* hexagonal Be1 Hf1 Si1 (P6$_3$/mmc, no. 194): DFT (r2SCAN) G 127 GPa, modulus of elasticity 298 GPa
* trigonal Mn2 O6 Ti1 (P$\bar{3}$1m, no. 162): r2SCAN+U G 138 GPa, modulus of elasticity 348 GPa
* Cu3Ti-type Cu$_3$Sn: DFT (r2SCAN) G 46 GPa, modulus of elasticity 122 GPa; vs lab value: shear modulus = 41.69 GPa (293 K, from Young's modulus and Poisson's ratio measured in compression), Young's modulus = 123.2 GPa (ultrasonic pulse-echo)
* monoclinic As1 In1 Te3 (C2/m, no. 12): r2SCAN+rVV10 G 13 GPa, modulus of elasticity 34 GPa
* monoclinic La1 O6 Rh3 (C2/m, no. 12): DFT (r2SCAN) G 62 GPa, modulus of elasticity 162 GPa
* cubic Ag1 Ba4 Hf4 K3 O24 Ta4 (P$\bar{4}$3m, no. 215): DFT (r2SCAN) G 113 GPa, modulus of elasticity 283 GPa
* Ba5SnBr4 (I4/m): DFT (r2SCAN) G 12 GPa, modulus of elasticity 32 GPa
* rhombohedral CaTiO$_3$ (calcium titanium trioxide) (R$\bar{3}$, no. 148): DFT (r2SCAN) G 66 GPa, modulus of elasticity 173 GPa; vs lab value: CaTiO3 (perovskite, Pnma): shear modulus = 104 GPa
* tetragonal Cu1 O4 Pt2 (I4$_1$/a, no. 88): r2SCAN+U G 72 GPa, modulus of elasticity 178 GPa
* HgHf2Zr3Ta2O16 (P1): DFT (r2SCAN) G 98 GPa, modulus of elasticity 255 GPa
* tetragonal Bi5 Cl4 I1 O5 (P4/ncc, no. 130): r2SCAN+rVV10 G 19 GPa, modulus of elasticity 48 GPa
* Ba2BiO (Fd-3m): r2SCAN+rVV10 G 12 GPa, modulus of elasticity 33 GPa
* monoclinic Ga1 La1 O6 Sn1 Sr1 (P2$_1$, no. 4): DFT (r2SCAN) G 82 GPa, modulus of elasticity 211 GPa
* monoclinic B1 Cu1 S2 (Cc, no. 9): DFT (r2SCAN) G 26 GPa, modulus of elasticity 71 GPa
* orthorhombic In1 K1 O1 S1 (I2$_1$2$_1$2$_1$, no. 24): DFT (r2SCAN) G 15 GPa, modulus of elasticity 39 GPa
* monoclinic Hf1 Li2 N4 W1 (Pc, no. 7): DFT (r2SCAN) G 55 GPa, modulus of elasticity 139 GPa
* trigonal Br1 C3 Sr1 (P$\bar{3}$m1, no. 164): DFT (r2SCAN) G 39 GPa, modulus of elasticity 93 GPa
* cubic Ag1 Mg2 Pd1 (Fm$\bar{3}$m, no. 225): DFT (r2SCAN) G 33 GPa, modulus of elasticity 88 GPa
* orthorhombic B2 Ir1 W2 (Immm, no. 71): DFT (r2SCAN) G 177 GPa, modulus of elasticity 454 GPa
* rhombohedral Al4 Rh1 Si2 Sr1 (R$\bar{3}$m, no. 166): DFT (r2SCAN) G 41 GPa, modulus of elasticity 105 GPa
* cubic PbF$_2$ (plumbous fluoride) (Fm$\bar{3}$m, no. 225): r2SCAN+rVV10 G 25 GPa, modulus of elasticity 67 GPa; vs lab value: shear modulus = 22.43 GPa (fluorite, single crystal, 298 K, Hill average of single-crystal constants, resonance), Young's modulus = 60.6 GPa (β)
* Fe3Al2Si3 (P-1): DFT (r2SCAN) G 132 GPa, modulus of elasticity 321 GPa; vs lab value: shear modulus = 102 GPa (polycrystal, 98% dense, ultrasonic sound velocities), Young's modulus = 249 GPa (polycrystal, 98% dense, ultrasonic sound velocities)
* trigonal Al2 As6 Ga3 Zn1 (P31m, no. 157): DFT (r2SCAN) G 32 GPa, modulus of elasticity 82 GPa
* C15b Laves phase MgCu$_4$Sn: DFT (r2SCAN) G 65 GPa, modulus of elasticity 164 GPa